DFT results

GaAlN2 in R3m by HSE06@PBE => computed smallest direct gap 1.383 eV
α-PbO2-type TiO2, -0.8% axial strain in the [001] direction by HSE06 => computed smallest direct gap 4.208 eV [experiment: unstrained TiO2 (anatase, I41/amd): smallest direct gap = 3.5 eV]
SiO2 in P6222 by HSEsol => computed smallest direct gap 7.550 eV [experiment: SiO2 (P42/mnm): optical gap = 8.75 eV (single crystal, 290 K, optical absorption threshold)]
In2PAs in P-4m2 by r²SCAN => computed smallest direct gap 0.525 eV
AlBAs2 in P3m1 by PBEsol => computed smallest direct gap 0.172 eV
orthorhombic BaTiO3 by PBE => computed smallest direct gap 2.907 eV [experiment: BaTiO3 (P4mm): smallest direct gap = 3.05 eV (298 K, optical absorption)]
Pb2GaNbO6 in P4/mmm by PBE => computed smallest direct gap 1.286 eV
LiNbS3 in R3c, biaxially strained by -3% in the (0001) plane by r²SCAN => computed smallest direct gap 1.192 eV
CsRbPb2I6 in P4/mmm by PBE => computed smallest direct gap 1.453 eV
Ge2CO2, sheet, +3% biaxial strain in its plane by PBE0@PBE => computed smallest direct gap 3.741 eV
SnSi3C4 in P3m1, +2.25% biaxial strain in the (0001) plane by GLLB-SC => computed smallest direct gap 3.564 eV
Ba2OI2 in Cmmm by AM05 => computed smallest direct gap 2.581 eV
TiSiO4 in Cmmm by HSE06 => computed smallest direct gap 2.661 eV
BaSrTi2O6 in P4mm, +1.2% axial strain in the [100] direction by PBEsol => computed smallest direct gap 2.322 eV [experiment: BaSrTi2O6 (alloy, Pm-3m): smallest direct gap = 3.96 eV (film, optical transmittance)]
RbAuSe in Cmcm by GW (G0W0 from PBE) => computed smallest direct gap 3.159 eV
Sb2TeSe in P3m1 by LDA (remark: doubtful: the gap is so narrow that the bands may be crossed or inverted) => computed smallest direct gap 0.151 eV
cubic ScN, biaxially strained by -1.5% in the (001) plane by B3LYP => computed smallest direct gap 2.342 eV [experiment: unstrained ScN (rock-salt, Fm-3m): smallest direct gap = 2.1 eV]
beta-Sn3N4 by rSCAN => computed smallest direct gap 0.510 eV [experiment: Sn3N4 (γ, spinel, Fd-3m): band gap = 1.6 eV (direct, approximate)]
NaNbS2 in P63/mmc, biaxially strained by +3% in the (10-10) plane by HSE06@PBE => computed smallest direct gap 1.595 eV
RuSe2 in Pnnm, -0.8% uniaxial strain along [010] by PBE0 => computed smallest direct gap 2.587 eV
Sn6S5Se in Amm2, biaxially strained by -1% in the (001) plane by LDA (remark: doubtful: the gap is so narrow that the bands may be crossed or inverted) => computed smallest direct gap 0.245 eV
Zn5S4Te in I-4m2, biaxially strained by -3% in the (001) plane by LDA => computed smallest direct gap 1.056 eV
Sc2O2S in I4/mmm by HSE06 => computed smallest direct gap 3.486 eV
2H-CuInO2 in P63/mmc by HSE03 => computed smallest direct gap 2.370 eV
Si3GeO8 in Pmm2 by PBE => computed smallest direct gap 3.556 eV
AgAuF4 in I4/mcm, +2% biaxial strain in the (001) plane, other dimensions held by PBEsol => computed smallest direct gap 0.857 eV
CdZn3O4 in P3m1 by PBEsol (remark: doubtful: the gap is so narrow that the bands may be crossed or inverted) => computed smallest direct gap 0.141 eV [experiment: CdZn3O4 (alloy, P63mc): band gap = 2.46 eV (film, near-band-edge luminescence)]
Al2PSb in P-4m2 by HSE06@PBE => computed smallest direct gap 1.232 eV
w-BN, +2% axial strain in the [0001] direction by GW (G0W0 from LDA) => computed smallest direct gap 9.933 eV [experiment: BN (hexagonal (h-BN), P63/mmc): smallest direct gap = 6.45 eV (film, doped, 300 K, photocurrent excitation spectroscopy)]
Ge2STe in Cm by GLLB-SC => computed smallest direct gap 0.836 eV
α-Si3N4, +0.8% axial strain in the [0001] direction by PBE0@PBE => computed smallest direct gap 7.000 eV [experiment: unstrained Si3N4 (P31c): optical gap = 5.6 eV (powder, diffuse reflectance edge)]
YInN2 in P3m1 by GW (G0W0 from PBE) => computed smallest direct gap 1.205 eV